{"compound": "SnGeO4", "space_group": "I4_1md", "method": "DFT-r2SCAN", "remark": "doubtful: it includes the strain energy of another functional's geometry", "E_form [eV per atom]": -1.85}
{"compound": "Hf2ZrSe6", "space_group": "P-3m1", "system": "point defect I_{Se} (site 1 of 3), 1/24 substitution", "method": "DFT-r2SCAN", "remark": "doubtful: it includes the strain energy of another functional's geometry", "substitution energy E_sub [eV]": 0.76}
{"compound": "SnNbS4", "space_group": "P3m1", "system": "point defect Al_{Nb}, 1/4 substitution", "method": "DFT (LDA)", "density of states within about 0.4 eV of the Fermi energy [states/eV per atom]": 0.239}
{"compound": "MgSnI5Br", "system": "sheet", "method": "DFT-HSE06", "computed electronic band gap [eV]": 1.83}
{"compound": "orthorhombic tridymite (SiO2)", "space_group": "C222_1", "system": "(110) slab, film thickness 13.2 Å", "experimental value": "SiO2 (amorphous): ionisation energy 9.4 eV", "method": "PBE+D3(BJ)", "IP [eV]": 6.53}
{"compound": "Sb2STe2", "space_group": "R3m", "system": "two-dimensional structure, 2L", "method": "DFT-HSE06", "remark": "doubtful", "electron affinity χ [eV]": 3.84}
{"compound": "NiSi2", "space_group": "Fm-3m", "system": "neutral point defect V_{Ni}, simulation box of 24 atoms", "method": "DFT (LDA)", "density of states within about 0.4 eV of the Fermi energy [states/eV per atom]": 0.283}
{"compound": "GaAlAs2(11-20) surface", "space_group": "P3m1", "system": "film thickness 6.0 Å", "method": "PBE+D4", "remark": "doubtful: it includes the strain energy of another functional's geometry", "surface formation energy [J/m²]": 0.86}
{"compound": "CuAl7(11-20) surface", "space_group": "R-3m", "system": "film thickness 4.3 Å", "method": "DFT-PBE", "surface formation energy [J/m²]": 1.00}
{"compound": "K2PbSiTe4", "space_group": "C2/m", "method": "PET-MAD-S 1.6 (machine-learned potential)", "atomic volume [Å³/atom]": 33.6}
{"compound": "rucklidgeite (PbBi2Te4)", "space_group": "R-3m", "system": "two-dimensional structure, 2L", "method": "optB88-vdW", "direction-averaged hole mass m_h (harmonic mean) [m_0]": 0.652}
{"compound": "W2Mo5", "space_group": "C2/m", "method": "PET-OMAD-S (machine-learned potential)", "Hill shear modulus [GPa]": 100.2, "VRH-averaged elastic modulus E [GPa]": 267.6}
{"compound": "RbLuOS(11-20) surface", "space_group": "R3m", "system": "film thickness 7.4 Å", "method": "HSE06@PBE", "IP [eV]": 5.00}
{"compound": "WMo3Te8", "space_group": "Pmm2", "system": "neutral point defect V_{Te} (site 2 of 4), simulation box of 24 atoms", "method": "HSE06@PBE", "computed width of the largest electronic gap close to E_F [eV]": 0.564, "computed HOMO-LUMO gap [eV]": 0.564}
{"compound": "InTe", "system": "neutral point defect V_{Te} in a sheet, simulation box of 36 atoms", "method": "r2SCAN+rVV10", "computed width of the largest electronic gap close to E_F [eV]": 0.878, "computed HOMO-LUMO gap [eV]": 0.878}
{"compound": "WSSe", "space_group": "P-6m2", "system": "neutral point defect V_{W} (next to 6 Se), simulation box of 24 atoms", "method": "PBE+D3(BJ)", "net spin magnetic moment per cell [μ_B]": 0.016, "maximum atom-resolved spin moment [μ_B]": 0.002}
{"compound": "ZrO2", "space_group": "P42/nmc", "system": "(100) surface, 7.2 Å film", "method": "RPBE", "IP [eV]": 5.51}
{"compound": "Ti3Ta3C4Si2", "space_group": "P3m1", "system": "vanadium replacing tantalum (site 3 of 3), 1/12 substitution", "method": "DFT-PBE", "density of states within about 0.4 eV of the Fermi energy [states/eV per atom]": 0.372}
{"compound": "In", "system": "(001)-oriented slab, ca. 7 Å thick, outermost indium exchanged for iron", "method": "DFT-PBE", "spin polarization near E_F [%]": -33.85, "maximum atom-resolved spin moment [μ_B]": 2.737}
{"compound": "Ga3P2As(010) surface", "space_group": "Imm2", "system": "film thickness 5.8 Å", "method": "DFT (LDA)", "IP [eV]": 5.33}
{"compound": "Ag10SbPS8", "space_group": "Cm", "method": "DFT-r2SCAN", "E_form [eV per atom]": -0.18}
{"compound": "In5GaPAs5", "space_group": "P3m1", "method": "DFT-r2SCAN", "computed HOMO-LUMO gap [eV]": 0.030}
{"compound": "MgZnO2", "space_group": "R-3m", "system": "point defect Cl_{O}, 1/14 substitution", "method": "LAK", "remark": "doubtful: it includes the strain energy of another functional's geometry", "substitution energy E_sub [eV]": 5.68}
{"compound": "Zn5Se2Te3(11-20) surface", "space_group": "R3m", "system": "film thickness 6.3 Å", "method": "DFT-PBE", "IP [eV]": 5.30}
{"compound": "Al5AsSb4", "space_group": "Cm", "method": "PET-OMAD-S (machine-learned potential)", "aggregate shear-wave velocity V_S [km/s]": 2.679, "θ_D from the mean sound velocity [K]": 293.0}
{"compound": "SiGe", "space_group": "P3m1", "system": "neutral Si interstitial, 36-atom cell, Si-rich", "method": "MACE-MPA-0 (machine-learned potential)", "ΔE_f [eV]": 2.29}
{"compound": "Sb2SeTe2", "space_group": "R3m", "system": "two-dimensional structure, 1 ML", "experimental value": "bulk Sb2SeTe2 (alloy, R-3m): band gap 0.38 eV (4.2 K, infrared transmission)", "method": "HSE06@PBE", "computed electronic band gap [eV]": 1.18}
{"compound": "GaPO4(100) surface", "space_group": "I-4", "system": "film thickness 7.4 Å", "experimental value": "bulk GaPO4 (P3121): band gap 7.1 eV", "method": "DFT-PBEsol", "computed lowest direct band-gap energy E_dir [eV]": 3.191}
{"compound": "MgCdS2", "space_group": "P3m1", "method": "PET-MAD-S 1.6 (machine-learned potential)", "E_form [eV per atom]": -1.26}
{"compound": "IrPtCu2Al8", "space_group": "P422", "method": "PET-MAD-S 1.6 (machine-learned potential)", "atomic volume [Å³/atom]": 15.3}
{"compound": "HfSn", "system": "(11-20)-oriented slab, ca. 8 Å thick, outermost hafnium exchanged for lithium", "method": "DFT-PBE", "vacuum work function [eV]": 3.52}
{"compound": "SiC", "space_group": "Cm", "system": "point defect N_{C} (next to 2 C and 2 Si), 1/15 substitution", "method": "PBEsol+D3(BJ)", "density of states within about 0.4 eV of the Fermi energy [states/eV per atom]": 0.150}